Simulation summary

Compound, Symmetry, System, Theory, Volume [Å³/atom], measured
ZrSi2, Cmcm, -, r2SCAN, 16.8, volume 16.71 Å³/atom (diffraction)
BaSr₂Ga, No. 99, -, PBEsol, 41.2, -
YZrIr₂Al, No. 119, -1.2% uniaxial strain along [001], HSEsol+SOC, 19.3, -
B₂AsP, No. 26, -, PBEsol, 12.5, -
Ti₃Mo₃Ge₂Si, No. 189, -, LAK, 15.9, -
Fr₂NaGaF₆, No. 225, -, PBEsol, 17.0, -
WH, No. 194, -3% biaxial strain in the (0001) plane, LDA, 8.2, -
B7NP6, I-4m2, -, HSE06, 10.7, -
CrB-type YSi, Cmcm, +0.8% uniaxial strain along [100], PET-OMat-S (machine-learned potential), 21.8, -
ordered KLiMg₀.₅Zn₀.₅Te₂, No. 8, -, PET-OMat-S+D3(BJ) (machine-learned potential), 29.3, -
ordered Sn₀.₂Ge₀.₆Si₀.₂, No. 44, -, SOGGA, 24.0, -
SnCl₄, No. 215, -, PET-OMAD-S+D3(BJ) (machine-learned potential), 28.1, -
ordered Al₀.₆Ga₀.₄P₀.₂As₀.₈, No. 44, -, PBEsol, 22.3, -
V2GaC, R-3m, -, HSE06, 11.7, -
TaTiN, P4/nmm, -, r²SCAN-L, 12.7, -
W2TiB2, P4/mbm, -, PBEsol, 11.1, -